Calculated properties

CuBiOTe (P4/nmm, tetragonal), +0.5% (001) biaxial strain by MS2 -> strain-induced change in total energy 0.602 meV/atom, mean in-plane normal stress in the tension-positive convention 0.611 GPa
InBAsSb (R3m, rhombohedral), at the lattice parameters of GaBAsSb by SCAN -> electronic DOS in a window of about ±0.2 eV centered on the Fermi energy 0.306 states/eV per atom, mean Fermi speed 10.20 10⁵ m/s
Cu3S2Se (P-6m2, hexagonal) by DFT (PBEsol) -> electronic DOS in a window of about ±0.4 eV centered on the Fermi energy 0.306 states/eV per atom
Ni8GeSi3 (Pm), -3.6% uniaxial strain along [001], other dimensions held by PET-OMAD-S (machine-learned potential) -> strain-induced change in total energy 16.07 meV/atom, axial stress under uniaxial loading (tensile positive) -13.86 GPa
YScN2 (P4/mmm, tetragonal) by SCAN -> theoretical band gap 0.39 eV
NiCo2SiGe (P-6m2, hexagonal), -3% (0001) biaxial strain by SevenNet-l3i5 (machine-learned potential) -> cell volume per atom 11.8 A^3/atom
TaNbN2 (P-6m2, hexagonal), uniaxial strain ε = +1.2% along [1-100] by MACE-MPA-0 (machine-learned potential) -> cell volume per atom 11.0 A^3/atom
In2GaAlO6 (R3, rhombohedral) by DFT (LDA) -> electron effective mass m* 0.21 m₀
MgPbSSe (P3m1) by DFT (LDA) -> electron effective mass m* 0.41 m₀
In2AlN2As (P3m1, trigonal) by DFT (LDA) (remark: doubtful: the cell is unstable against strain in DFT) -> stiffness matrix element C11 163.7 GPa, stiffness matrix element C12 70.34 GPa, stiffness matrix element C13 30.51 GPa, stiffness matrix element C33 135.2 GPa, stiffness matrix element C44 -47.10 GPa
Mo3VS4Se4 (P3m1, trigonal), -0.5% (0001) biaxial strain by PBE+D3(BJ) -> (0001) out-of-plane strain 0.190 %
BiVO4 (P2/m, monoclinic) by MACE-MPA-0 (machine-learned potential) (remark: doubtful: it relaxed to a cell whose proportions differ from the given one's by over 8%; without LO-TO splitting) -> maximum zone-center phonon frequency (no LO-TO splitting) 534 cm⁻¹; vs experimental value: BiVO4 (monoclinic scheelite (clinobisvanite), C2/c): highest zone-centre phonon = 826 cm⁻¹ (powder, Raman spectroscopy)
Ge2Si (P3m1, trigonal) by DFT (PBEsol) -> minimum optical phonon frequency ω_min at the Γ point (imaginary modes negative) 60.60 cm⁻¹
SnS (P63mc), on the lattice of PbS by r2SCAN+rVV10 -> minimum optical phonon frequency ω_min at the Γ point (imaginary modes negative) 38.24 cm⁻¹
TaSiC2 (P3m1, trigonal) by DFT (PBE) -> cell volume per atom 12.4 A^3/atom
Sr2PbO4 (Pbam, orthorhombic) by DFT (r2SCAN) -> theoretical direct gap E_g,dir 2.008 eV; vs experimental value: optical gap = 1.75 eV (roughly, at room temperature, by diffuse reflectance, on a powder)